Simulation summary

We ran HSE06+D3 on C8H8O2Te2 (P-1) and found that its lattice constant a is 4.090 Å, its lattice constant b is 5.917 Å, its lattice constant c is 10.51 Å, its density is 2.621 g/cm³ and its mean distance to the nearest neighbour is 1.240 Å. We ran DFT-r2SCAN on BaCdAsF (P4/nmm) and found that its lattice constant a is 4.426 Å, its density is 6.083 g/cm³ and its mean distance to the nearest neighbour is 2.721 Å. In experiments on BaCdAsF (P4/nmm), a = 4.401 Å (powder). When 84R-SiC (R3m) is calculated with DFT-HSE06, the lattice constant a is 3.073 Å, the lattice constant c is 211.1 Å, the density is 3.238 g/cm³ and the mean distance to the nearest neighbour is 1.882 Å. In experiments on SiC (R3m), a = 3.073, c = 188.5 Å (75R) and the density is 3.21 g/cm³ (84R). We ran DFT-PBEsol on TiPtSi2 (Pmmm) and found that its lattice constant a is 3.478 Å, its lattice constant b is 3.864 Å, its lattice constant c is 4.144 Å, its density is 8.919 g/cm³ and its mean distance to the nearest neighbour is 2.599 Å.